r2SCAN gives Sn2OF2 (P42/nmc) a mean electron effective mass of 0.53 m_e.

r2SCAN predicts that cubic ScPb2TaO6 has a mean electron effective mass of 0.29 m_e.

MVS gives magnesium orthostannate (C2/m) (+1.5% uniaxial strain along [100], other dimensions held) a mean electron effective mass of 0.33 m_e.

LDA predicts that CdI2-type silicon disulfide (at 8 GPa) has a mean electron effective mass of 0.30 m_e.

r²SCAN+D3(BJ) predicts that C6H14P4O4Te2 (P-1) (-1.2% biaxial strain in the (001) plane) has a mean electron effective mass of 0.89 m_e.

LDA gives K2AlGaS4 (C2) (on the lattice of Rb2AlGaS4) (remark: doubtful: this method may have relaxed the cell to another structure than the given one) a mean electron effective mass of 0.36 m_e.

r2SCAN gives murdochite-type Mg6MnO8 a mean electron effective mass of 1.00 m_e.

PBEsol+D3 gives zinc oxide (R3m) (-3% biaxial strain in the (10-10) plane) a mean electron effective mass of 0.15 m_e. When unstrained ZnO (wurtzite, P63mc) is measured, the electron mass is 0.24 m_e.

PBEsol gives Cd3Be2Se5 (Imm2) a mean electron effective mass of 0.13 m_e.

r2SCAN predicts that YSc2In2N5 (R3m) has a mean electron effective mass of 0.42 m_e.

r²SCAN+D3(BJ)-ATM predicts that C4Br4S3 (P-1) (remark: doubtful) has a mean electron effective mass of 1.48 m_e.

r²SCAN+rVV10 gives C12H12N2Te2 (P-1) (+3% uniaxial strain along [001], other dimensions held) a mean electron effective mass of 1.16 m_e.

LDA gives bismuth oxyselenide (I4/mmm) a mean electron effective mass of 0.15 m_e. Experimentally, it has an electron mass of 0.17 m_e (tetragonal anti-ThCr2Si2 type, single crystal, in the basal plane, Shubnikov-de Haas).

vdW-DF2 gives indium niobate (P2/c) a mean electron effective mass of 1.08 m_e.

HSE06 predicts that Li2AgF3 (P-3m1) (at 3 GPa) has a mean electron effective mass of 1.15 m_e.

rVV10 predicts that C5H9NO6S (P-1) (+1.5% uniaxial strain along [001]) (remark: doubtful) has a mean electron effective mass of 4.27 m_e.